First-principles data

With DFT-PBEsol, we obtain for BaSrCrO3 (Imm2) (at 3 GPa) a volume of 15.3 Å³/atom.
With DFT-PBE, we obtain for CSi9 (R3m) a volume of 18.5 Å³/atom.
Calculations on IrSn2 (Fm-3m) with DFT (LDA) yield a volume of 20.7 Å³/atom. As measured, IrSn2 (Fm-3m) has a volume of 21.22 Å³/atom (diffraction).
Calculations on InN3Sc2 (P-3m1) with DFT-PBEsol yield a volume of 11.6 Å³/atom.
Calculations on Pb2Se2SnTe (P3m1) (at p = 1.5 GPa) with PET-MAD-S 1.6 (machine-learned potential) yield a volume of 29.7 Å³/atom.
Calculations on LuNbO2Se2 (P-4m2) (at 4 GPa) with MACE-MPA-0 (machine-learned potential) yield a volume of 19.2 Å³/atom.
With DFT-PBEsol, we obtain for C2Co6GeZn (P4/mmm) a volume of 10.1 Å³/atom.
With DFT-PBE, we obtain for Mo6PbS4Se4 (P-1) (+0.5% (001) biaxial strain) a volume of 20.7 Å³/atom.
Calculations on rock-salt tantalum carbide with DFT-PBE yield a volume of 11.1 Å³/atom. When TaC (Fm-3m) is measured, the volume is 11.04 Å³/atom (diffraction).
With DFT-PBEsol, we obtain for CdZn3 (Pmm2) (-1.6% strain applied along the [010] axis) (remark: doubtful: it relaxed to a cell whose proportions differ from the given one's by over 8%) a volume of 15.3 Å³/atom.
With DFT-PBEsol, we obtain for alpha-cristobalite SiO2 (P43212) (-2% uniaxial strain along [110]) a volume of 12.6 Å³/atom. In the lab, unstrained SiO2 (P41212) shows a volume of 14.36 Å³/atom (301 K, diffraction).
With DFT (LDA), we obtain for CdHgTe2 (P3m1) (at p = 4 GPa) a volume of 31.1 Å³/atom.
With PET-OMat-S (machine-learned potential), we obtain for As5Br4ClSr10 (R-3m) a volume of 33.6 Å³/atom.
Calculations on AlCu (R-3m) with DFT-r2SCAN yield a volume of 13.3 Å³/atom. Measurements on AlCu (C2/m) find a volume of 14.03 Å³/atom (diffraction).
Calculations on D022 titanium trialuminide with MACE-MPA-0 (machine-learned potential) yield a volume of 15.6 Å³/atom.
Calculations on NaAgCl2 (P4/mmm) (+0.8% biaxial strain in the (110) plane) with DFT-PBEsol yield a volume of 21.0 Å³/atom.
Calculations on Al7Ni (Cmmm) with DFT-PBE yield a volume of 15.5 Å³/atom.
With SevenNet-0 (machine-learned potential), we obtain for Al2MoN4W (P3m1) (-0.75% strain applied along the [0001] axis) a volume of 11.6 Å³/atom.
With DFT-PBEsol, we obtain for rock-salt lead telluride a volume of 33.4 Å³/atom. When it is measured, the volume is 33.90 Å³/atom (diffraction).
Calculations on MoO6Te (P4/mbm) with DFT-r2SCAN yield a volume of 12.9 Å³/atom.
With DFT-PBE, we obtain for In3AlN4 (P-43m) a volume of 14.5 Å³/atom.
With PET-MAD-S 1.6+D3(BJ) (machine-learned potential), we obtain for GaAlPSb (R3m) a volume of 24.1 Å³/atom.
Calculations on Cd2SeTe (P3m1) with bond-order (force field) yield a volume of 30.7 Å³/atom.
Calculations on AsCd2RbS (I-4m2) with DFT-PBE yield a volume of 33.0 Å³/atom.
With DFT (LDA), we obtain for Sc2SeTe2 (R-3m) a volume of 25.4 Å³/atom.
With DFT-PBE, we obtain for CSi7 (P-43m) a volume of 17.6 Å³/atom.
With DFT-PBEsol, we obtain for Hg2SnSe4 (I-4) a volume of 27.7 Å³/atom. Measurements on it find a volume of 27.55 Å³/atom (diffraction).
Calculations on MoWSSe3 (P3m1) with PBE+D3(BJ) yield a volume of 19.2 Å³/atom.
With SevenNet-0 (machine-learned potential), we obtain for Sr2TiNbO6 (P4/mmm) (-1.5% uniaxial strain along [100]) a volume of 12.9 Å³/atom.
With DFT-PBEsol, we obtain for CoCu4Pt (R-3m) a volume of 14.4 Å³/atom.
With SevenNet-0 (machine-learned potential), we obtain for 2H-copper aluminum oxide (P63/mmc) a volume of 10.2 Å³/atom. In the lab, it shows a volume of 9.99 Å³/atom (diffraction).
With DFT-PBE, we obtain for IrCu3Al8 (C2) a volume of 15.2 Å³/atom.